Computed values

At the r2SCANh level, Y₁₇Ir₆SbO₃₆ (P1, no. 1) shows a computed E_gap of 3.27 eV. At the HSE06 level, Ag₂CdSiO₄ (Pc, no. 7) shows a computed E_gap of 1.73 eV. At the HSE06 level, Li3AsO4 (Pmn21) shows a computed E_gap of 6.51 eV. According to r2SCAN, hafnium nitride (P6₃/mmc, no. 194) (no spin) has a computed E_gap of 0.00 eV. When HfN (Fm-3m) is measured, the band gap is 0 eV (a metal, no gap). According to HSE06, CaTiN2 (P4/nmm) has a computed E_gap of 1.94 eV. According to HSE06, USb₂O₆ (C2/m, no. 12) has a computed E_gap of 2.63 eV. According to GW (G0W0 from r2SCAN), Sr₃Ga₃SbSi₂O₁₄ (P321, no. 150) (start: r²SCAN) has a computed E_gap of 6.54 eV. According to HSE06, Zn₁₅Hf₁₆RuO₄₈ (P1, no. 1) has a computed E_gap of 3.42 eV.